| compound | space group | system | experimental value | theory | remark | result |
|---|---|---|---|---|---|---|
| Fe$_{2}$IrB$_{3}$ | R32 | - | - | HSE06 hybrid DFT | - | density of states within about 0.2 eV of the Fermi level 0.318 states/eV per atom; shear modulus (Hill average) 158.0 GPa; Young's modulus (Hill average) 408.8 GPa; elastic constant C11 458.3 GPa; elastic constant C12 281.3 GPa; elastic constant C13 193.3 GPa |
| Fe3Sn | Pm-3n | - | Fe3Sn (D0_19, P63/mmc): ordered moment = 2.27 μB (for Fe, 77 K) | v2-sregTM | - | density of states within about 0.2 eV of the Fermi level 0.548 states/eV per atom; spin polarisation near the Fermi level -37.37 %; largest spin moment on one atom 2.649 μB |
| Na$_{2}$Li$_{2}$TiS$_{2}$O$_{2}$ | C2/m | pressurized to 16 GPa | - | HSE06 hybrid DFT | - | calculated band gap 0.86 eV |
| Y5N | R-3m | - | - | SevenNet-l3i5 (machine-learned potential) | - | elastic constant C44 8.39 GPa; Poisson's ratio (Hill average) 0.373; longitudinal speed of sound in a polycrystal 3.968 km/s; transverse speed of sound in a polycrystal 1.783 km/s; elastic Debye temperature 198.7 K |
| Ba2MnCrO6 | Fm-3m | at 10 GPa | - | r2SCAN-L | - | magnetic moment 0.50 μB per atom |
| Ga$_{5}$P$_{3}$As$_{2}$ | C2 | (010) biaxial strain, ε$_{∥}$ = -3%, ε$_{⊥}$ = 0 | unstrained GaAs0.4P0.6 (alloy, F-43m): band gap = 2.1 eV (300 K) | HSE06@PBE | - | calculated band gap 1.86 eV |
| La$_{5}$BiSe$_{4}$ | I4/m | - | - | SG4 | - | formation energy -1.80 eV per atom |
| CuAg3Cd2Ge2S2Te6 | P1 | at 4 GPa | - | DFT (PBEsol) | doubtful: this method may have relaxed the cell to another structure than the given one | electron effective mass 0.35 electron masses |
| Sr$_{2}$PbSnO | P4/mmm | - | - | MACE-MPA-0+D3(BJ) (machine-learned potential) | - | volume 25.3 Å³ per atom |
| Hf$_{2}$Rh$_{3}$ | I4/mmm | - | - | LDA+SOC | - | calculated band gap 0.00 eV |
| C$_{6}$H$_{8}$N$_{3}$S$_{5}$Re | P-1 | - | - | rVV10 | - | volume 13.9 Å³ per atom |
| TiNb$_{6}$Ga | Amm2 | - | - | MACE-MPA-0 (machine-learned potential) | - | volume 17.6 Å³ per atom |